Calculated properties

Q: What does PBE+U give for the barium gadolinium rhodium oxide Ba3GdRhO6 in R-3c?
A: The unit cell dimension a is 10.37 Å and the c is 11.73 Å.

Task: estimate the MACE-MPA-0 (machine-learned potential) result for Ta3TiSi8 in C222 (-1.2% uniaxial strain along [010]).
Answer: E_strained − E_unstrained 2.478 meV/atom and applied uniaxial stress (σ > 0 for tension) -4.619 GPa

Q: What does DFT (LDA) give for Ta3NbO10 in Pm (-1.6% biaxial strain in the (001) plane)?
A: The unit cell dimension a is 3.789 Å, the b is 3.746 Å, the c is 13.06 Å, the ρ is 7.126 g cm⁻³, the mean nearest-neighbor separation is 1.904 Å and the minimum first-shell distance around Nb is 1.865 Å.

Q: What does MACE-MPA-0+D3(BJ) (machine-learned potential) give for ordered Mg0.25Zn0.75O in Pmm2 (+1.5% (001) biaxial strain)?
A: The mean atomic volume is 12.1 A^3/atom.

Task: estimate the DFT-PBEsol result for TiHfCN in P4/mmm (+2% (001) biaxial strain).
Answer: density of states within about 0.2 eV of the Fermi energy 0.290 states/eV per atom, ⟨vF⟩ 6.737 10⁵ m/s, E_strained − E_unstrained 17.34 meV/atom and average in-plane stress (tensile positive) 12.36 GPa

Task: estimate the GW (G0W0@PBE) result for LiAgB2H8 in P3m1.
Answer: calculated band-gap energy 5.50 eV

Task: estimate the PET-MAD-S 1.6 (machine-learned potential) result for GeS in P63/mmc (remark: doubtful: it includes the strain energy of another functional's geometry).
Answer: E_form -0.10 eV/atom
In the lab, GeS (Pnma) shows a formation enthalpy of -69 kJ/mol (298 K).

Task: estimate the hybrid DFT (HSE06) result for Cs2SnBrI5 in I4mm.
Answer: calculated band-gap energy 0.86 eV
In the lab, Cs2SnBrI5 (alloy, Fm-3m) shows a band gap of 1.38 eV (film, optical absorption edge).